Simulation summary

transition-state theory on r2SCAN+rVV10 gives the reaction C6H6N* + H2 → aniline + H* at a full inhibitor layer of aniline (bound by aniline → C6H6N* + ½ H2; 1.9 per nm²) on clean Ru(0001) (1.57 nm² cell, gas at 10 Pa) (remark: this method missed its lab check on layers' densities and losses) an Arrhenius activation energy E_a with the adsorbed state as initial state, T = 250 °C of 0.34 eV, a log10 of the prefactor of the reaction from the adsorbed state in s⁻¹ at 250 °C of 12.5, a log10 of the rate constant from the adsorbed state in s⁻¹ at 250 °C of 9.3, a log10(k_rev/s⁻¹) at 250 °C of 6.4, an Arrhenius activation energy of the gaseous product's desorption step, 250 °C of 2.80 eV and a log10(A_des / s⁻¹) for the gaseous product at 250 °C of 19.0. r2SCAN on HSE06 geometries gives a vacancy on the Al sublattice (VAl) in wurtzite aluminum nitride (charge -1, spin 1, about Cs symmetry, nucleus: Al with 4 N at 1.87 to 1.90 Å, 1.87 Å from the atom with the most spin) (remark: the isotropic part lacks core polarization) an a_iso(²⁷Al) of -13.1 MHz and a ²⁷Al anisotropic hyperfine constant b (A∥ = a + 2b) of 0.36 MHz. LAK on r2SCAN geometries gives an In atom (with a share of the trapped electrons; neighbours O at 2.20, 2.23 and 2.25 Å; nearest metal Zn at 2.72 Å; 1.54 Å from the defect) at an O vacancy (charge 0; the missing O was bonded to 3 In and 1 Zn; nearest metals In at 1.5 Å, Zn at 1.8 Å, In at 2.3 Å, In at 2.9 Å and Zn at 3.3 Å) in amorphous multicomponent oxide with In, Ga and Zn cations in a mole ratio of 5:1:6 (remark: such values missed their lab check, which had only other elements; a learned potential made the glass; the sign means little, as η is near 1) a ¹¹⁵In quadrupolar coupling constant C_Q of 220 MHz and an electric-field-gradient (EFG) asymmetry η of 0.94. r2SCAN + defect scattering theory gives Te on Al's site in Al (Fm-3m) a residual resistivity per atomic percent in the dilute limit of 2.40 μΩ cm per at.%. rev-vdW-DF2//r2SCAN+rVV10 predicts that the reaction O-[C3H9Si]* + AlMe3 → O-AlMe2* + [C3H9Si]Me (AlMe3 = trimethylaluminium) at a full inhibitor layer of (dimethylamino)trimethylsilane (bound by SiMe3(NMe2) + H* → SiC3H9* + C2H7N; 2.7 per nm²), less one molecule per cell, on amorphous Al2O3 with 7.2×10¹⁴ OH/cm² (1.11 nm² cell) (remark: not checked against measurements; from a constrained structure, not a true saddle; one patch of a glass that a learned potential made; the slab has a lower form) has a ΔE_TS (vs. separated reactants) of 0.43 eV and a reaction barrier from the adsorbed state of 2.01 eV. transition-state theory on optB88-vdW//r2SCAN+rVV10 gives the reaction [C4H9O3P]H* + HfCl4 → [C4H9O3P]HfCl3* + HCl at a full inhibitor layer of butylphosphonic acid (bound by BuPO3H2 → PC4H10O3* + ½ H2; 5.6 per nm²), less one molecule per cell, on bare TiN(100) (1.78 nm² cell, gas at 10 Pa) (remark: not checked against measurements; an unconfirmed saddle; the separated products may be too high; with estimated vibrations) a log10 of the net rate per site in s⁻¹ at 150 °C, ignoring competing reactions of -15.4, a log10 of the net rate per site in s⁻¹ at 250 °C, ignoring competing reactions of -12.6 and a log10 of the net rate per site in s⁻¹ at 350 °C, ignoring competing reactions of -10.8. r²SCAN predicts that a Ga atom (bonded to 4 O; 3.05 Å from the defect) at interstitial H (charge -1; as H on metal; nearest metals In at 1.8 Å, In at 2.0 Å, Ga at 3.0 Å, Ga at 3.0 Å and In at 3.1 Å) in amorphous InGaZnO4 (remark: not checked against measurements; a learned potential made the glass; usually not the lowest form at this charge; includes a lasting rearrangement of the glass; without the cell's charged background, about 0.2 eV higher per unit of positive charge; with the core hole its sign may differ) has an initial-state chemical shift of the Ga 1s binding energy from its mean in the defect-free film of 0.11 eV and an initial-state Ga 1s core-level binding energy shift relative to the same atom in the defect-free structure of 0.16 eV. r2SCAN+rVV10 predicts that a Hf atom (in Cl3H2HfO3Sn; bonded to 2 O and 3 Cl) of the adsorbed product of the step Sn-O-H* + HfCl4 → Sn-O-HfCl3* + HCl (earlier: SnCl4 binds at O-H and loses Cl as HCl, then H2O replaces the grafted group's Cl with OH, releasing HCl (three times)) on α-cristobalite SiO2(101) with 4.9 single silanols per nm² (coverage 0.61 per nm²) (remark: the product may have lower forms) has a d_min(Hf–O) of 1.97 Å, a longest Hf-O bond distance of 2.19 Å, a d_min(Hf–Cl) of 2.32 Å, a longest Hf-Cl bond distance of 2.39 Å and a height above the topmost non-hydrogen atom of the adsorbate-free surface of 2.5 Å. optB88-vdW//rev-vdW-DF2 gives the reaction Ir(acac)3(g) + 9 HCOOH(g) → Ir(s) + 24 CO(g) + 39/2 H2(g) (acac: acetylacetonate) (remark: this method missed its lab check, putting depositions too far uphill) a reaction energy (electronic) of 29.33 eV, a Gibbs free energy of reaction at 200 °C and 1 bar partial pressure of each gas of 1.53 eV, a Gibbs free energy of reaction at 300 °C and 1 bar partial pressure of each gas of -3.16 eV and a Gibbs free energy of reaction at 400 °C and 1 bar partial pressure of each gas of -7.87 eV. r²SCAN gives interstitial Ti in diamond-cubic Ge (Fd-3m) (net spin 2 μB at charge +2 and 3 μB at charge +1) (remark: one charge would lose its carrier to a band; such barriers missed their lab check, and real ones can be far lower) a Marcus barrier for electron capture in charge state +2 of 0.91 eV, a classical barrier to hole trapping by the defect in charge state +1, from configuration-coordinate curves of 0.05 eV and a Marcus-theory energy barrier to hole capture, initial charge +1 of 0.05 eV. ωB97M-V/C-PCM//B3LYP-D4 gives the oxidative reaction between the HO2⁻ ion and the Si–H bond of SiH2(GeH3)–H (model cluster for SiGe) in aqueous medium (3 further explicit waters, etchant at 1 mol/L, multistep oxidation) (remark: this method missed its lab check; the change with temperature is unreliable; probably too high, as this functional overestimates saddles with a long O-O bond) a log10(k_Eyring/s⁻¹) per bond at 80 °C with 1 mol/L etchant of 0.3. TASK predicts that B2 RuSc (remark: not checked against measurements) has a spin-summed Fermi surface area of 46.6 Å⁻², a v_F (Fermi-surface average) of 8.33 ×10⁵ m/s and a DOS at E_F of 0.665 states/(eV atom). transition-state theory on optB88-vdW//r2SCAN+rVV10 predicts that H2 adsorbed on surface product of MoO2Br2 + N-H* → N-MoO2Br* + HBr on a-Si3N4 with 4.3 NH2 and 4.3 NH sites per square nanometer (1.16 nm² cell, gas at 10 Pa) (remark: not checked against measurements; one patch of a glass that a learned potential made; the precursor's own reaction is doubtful; the slab has a lower form) has a log10 of the equilibrium fractional coverage by the intact molecule at 250 °C, ignoring reactions of -7.2. PBEsol gives the band of the symmetric Si-C stretch of CH3 bonded to Si (mixed with the symmetric Si-O stretch of O bonded to two Si; rock of CH3 bonded to Si; one mode per cell) at the reacting site after the step O-H* + SiMe3(NMe2) → O-SiMe3* + HNMe2 on (2×1)-reconstructed Si(100) surface with each dimer capped by one OH and one H and all OH on the same side of the row (1.2 nm² cell) (remark: the product may have lower forms) an average length of the stretching bonds of 1.866 Å. r²SCAN predicts that Si at the Σ3 (112)[1-10] symmetric tilt grain boundary of bcc Mo (substituting on the most compressed Mo site, one solute atom per 0.73 nm²) (remark: this method missed its lab check) has a dopant or impurity segregation energy, bulk Mo substitutional site as zero (negative if trapped) of 0.08 eV. optB88-vdW//rev-vdW-DF2 predicts that Magnéli phase O9V5 (remark: not checked against measurements; open d shells are described poorly without a U) has a formation energy from the elements of -2.61 eV/atom. Measurements on it find a formation enthalpy of -3393 kJ/mol (powder, 298.15 K, combustion calorimetry). PBE0-D3(BJ)//ωB97X-D3(BJ) predicts that the gas-phase dissociation CuH(vtms) → CuH + SiMe3(vinyl) (vtms: vinyltrimethylsilane) (remark: not checked against measurements) has a dissociation energy at 0 K of 1.26 eV. RPBE//rev-vdW-DF2 predicts that the reaction CoCp(CO)2* + H* → Co(CO)2* + CpH* on Si-terminated CoSi2(111) (remark: this method puts whole depositions too far uphill) has a ΔE_r (each adsorbed species calculated separately) of -0.83 eV. r2SCAN-D4//ωB97X-D3(BJ) gives the gas-phase dissociative electron attachment e⁻ + InMeF2 → InMeF⁻ + F (remark: not checked against measurements) a thermochemical reaction threshold ΔE(0 K) of 2.91 eV. r2SCAN-D4//ωB97X-D3(BJ) predicts that the gas-phase oxidative addition RhCp + CH3OH → RhH(CH3O)Cp (remark: the same calculation in ωB97M-V missed its lab check on transition metals' reaction enthalpies) has an enthalpy change from reactants to products at 298 K of -159.0 kJ mol⁻¹. PBE0-D3(BJ)//ωB97X-D3(BJ) predicts that gaseous HfF2(OH)2 (name: difluorodihydroxohafnium) (remark: not checked against measurements) has a vertical ionization energy of 11.78 eV and a first adiabatic ionization energy of 11.19 eV. PBEsol ΔSCF on r2SCAN+rVV10 geometries predicts that a surface Ti atom (bonded to 8 Si, and to Cl of the adsorbate; 0.1 Å above the adsorbate-free surface's top heavy atom) beside intact adsorbed AlMe2Cl on bare C54-TiSi2(001) (coverage 0.64 per nm²) (remark: its lab check passed, but had no case like this; the thin slab distorts; the surface is metastable, as it has a lower form; its calibration, in a metal, may not carry over; at best metastable, as a reacted form is lower) has a Ti 2p3/2 BE (vs. E_F, one-point calibration to experiment) of 454.04 eV. CCSD(T)//ωB97X-D3(BJ) gives the gas-phase reaction e + C2F3Cl → CFClCF + F⁺ + 2e (parent molecule: chlorotrifluoroethylene) a thermochemical reaction threshold ΔE(0 K) of 22.73 eV. PBEsol ΔSCF on r2SCAN+rVV10 geometries gives a surface Si atom (bonded to H, 4 Ni and Si; 0.1 Å above the adsorbate-free surface's top heavy atom) beside reacted SiH4 (split into SiH3 (on Ni and Si) and H (on Si)) on clean NiSi(010) surface (indexed in Pnma with b as the shortest axis) (coverage 0.89 per nm²) (remark: its lab check passed, but had no case like this; the thin slab distorts; the surface is metastable, as it has a lower form; other products may be lower) a Si 2p3/2 BE (vs. E_F, one-point calibration to experiment) of 99.36 eV and a Si 2p3/2 BE shift from the substrate signal of -0.40 eV. PBE0-D3(BJ) gives gaseous AgBr an interatomic distance between the central silver atom and the bromine atom of the ligand of 2.406 Å, an intrinsic atomic orbital partial charge on the central silver of 0.57 e and a net atomic charge of the central silver atom by Bader partitioning of 0.49 e. r2SCAN molecular dynamics predicts that the recoil ejection of N from the surface of bare HfN(100) (kick along the outward normal to the N atom, which has 5 N-Hf bonds to the surface and is outermost, 0.82 nm² cell at 0 K, one trajectory after a recoil of 9.171 eV) has a rise in potential energy 4.86 fs into the simulation of 0.74 eV, a rise in potential energy 10.07 fs into the simulation of 2.35 eV, a rise in potential energy 14.99 fs into the simulation of 4.04 eV, a rise in potential energy 22.26 fs into the simulation of 6.23 eV, a rise in potential energy 32.68 fs into the simulation of 7.74 eV and a rise in potential energy 45.15 fs into the simulation of 8.25 eV. transition-state theory on RPBE with PBEsol's prefactor predicts that a single Rh adatom at an A-type step on Rh(111) with Ge in every other edge site (remark: the same calculation in r2SCAN+rVV10 missed its lab check on barriers; the adatom is metastable, as it's lower once it enters or rearranges the surface; the added element's arrangement is assumed) has a hop frequency per pathway for crossing the descending step at 25 °C of 94 s⁻¹, a hop frequency per pathway for crossing the descending step at 100 °C of 12000 s⁻¹, a hop frequency per pathway for crossing the descending step at 250 °C of 3.2e+06 s⁻¹ and a hop frequency per pathway for crossing the descending step at 400 °C of 6.9e+07 s⁻¹. PBEsol (partly with r2SCAN force constants) + T-matrix and Boltzmann transport predicts that Hf on Ga's site in zinc-blende GaAs (F-43m) (charge +1, no free-carrier scattering, 1e20 defects/cm³) (remark: the same calculation in r2SCAN missed its lab check on dopants that give free carriers; the defect's scattering is probably a little low; from a small supercell, whose images affect the defect strongly) has a k_L (T = 300 K, boundary scattering length 20 nm) of 4.54 W/mK, a k_L (T = 300 K, boundary scattering length 100 nm) of 8.06 W/mK and a k_L (T = 300 K, boundary scattering length 1000 nm) of 12.7 W/mK. RPBE predicts that a Cl adatom on W(110) (remark: not checked against measurements) has an E_ad, free-atom reference (negative for exothermic adsorption) of -3.729 eV. DD-PBE0 on HSE06 geometries predicts that Mo in an interstitial position (Mo_{i}) in monoclinic hafnia (charge -3, spin 1/2, about C1 symmetry) (remark: this charge is never the stable one) has a sum of Hf atomic spin populations of 0.22 electrons, a sum of Mo atomic spin populations of 0.48 electrons and a sum of O atomic spin populations of 0.30 electrons. HSE06 on r2SCAN geometries gives a Zn atom (bonded to 4 O at 1.97 to 2.10 Å) in amorphous multicomponent oxide with In, Ga and Zn cations in a mole ratio of 1:1:4 (defect-free, quenched sample 2) (remark: such values missed their lab check; a learned potential made the glass) a nuclear quadrupole coupling constant C_Q of ⁶⁷Zn of 20.3 MHz. r2SCAN + T-matrix and Boltzmann transport predicts that a Ga dopant on a Ge site (GaGe) in rutile germania (charge -1, no free-carrier scattering, averaged over directions) (remark: this method missed its lab check on dopants that give free carriers; the defect's scattering is probably a little low) has a defect concentration n_d that lowers κ_L by 10% at 300 K of 3.2e+20 cm⁻³.